With PBE, we obtain for PbSrTi2O6 (P4/mmm) a unit-cell parameter a of 3.955 Å, a c-axis length of 7.916 Å, a ρ of 6.526 g cm⁻³, an average nearest-neighbour interatomic distance of 2.136 Å, a shortest Pb–neighbor distance in the first coordination shell of 2.796 Å and a longest Pb–neighbour distance in the first coordination sphere of 2.826 Å.
Calculations on rhombohedral Sc5Al2N7 (R-3m) with PBE (remark: doubtful: the gap is so narrow that the bands may be inverted) yield an electron effective mass of 0.30 mₑ.
Calculations on tetragonal Sr2ZrTiO6 (P4/mmm) with PW91 (remark: doubtful: it includes the strain energy of another functional's geometry) yield an E_form of -3.36 eV per atom.
With PBE, we obtain for rhombohedral nitrate of potash (KNO3) (R3m) (+2% axial strain in the [1-100] direction) an E_strain of 0.370 meV/atom and a σ_uniaxial (tensile > 0) of 0.490 GPa.
Calculations on NbWGeSi3 (Amm2) with r2SCAN yield a N(E) within ~0.2 eV of EF of 0.247 states/eV per atom.
With r2SCAN, we obtain for orthorhombic PVO4 (Cmcm) (non-spin-polarized) a unit-cell parameter a of 5.466 Å, a unit cell dimension b of 7.866 Å, a c-axis length of 5.621 Å, a ρ of 4.010 g cm⁻³ and an average nearest-neighbour interatomic distance of 1.597 Å. In the lab, PVO4 (Cmcm) shows a = 5.232, b = 7.774, c = 6.285 Å (X-ray diffraction, on the paper's own axes).
With PBE, we obtain for rhombohedral Zr3N2 (R-3c) ((10-10) biaxial strain, ε = -1.5%) a N(E) within ~0.2 eV of EF of 0.404 states/eV per atom.
With SevenNet-0 (machine-learned potential), we obtain for monoclinic SnGe3O8 (C2/m) an atomic volume of 10.4 Å³ per atom.
With SevenNet-l3i5 (machine-learned potential), we obtain for monoclinic Ti4Nb2C3N3 (Pm) an atomic volume of 10.4 Å³ per atom.
With rev-vdW-DF2, we obtain for Sn11Si (Cm) a theoretical E_gap of 0.00 eV.
With PBE, we obtain for cubic RbNbF3 (Pm-3m) a N(E) within ~0.2 eV of EF of 1.231 states/eV per atom.
With LDA, we obtain for orthorhombic MgCdZn2O4 (Pmm2) ((100) biaxial strain, ε = -2%) an atomic volume of 12.1 Å³ per atom.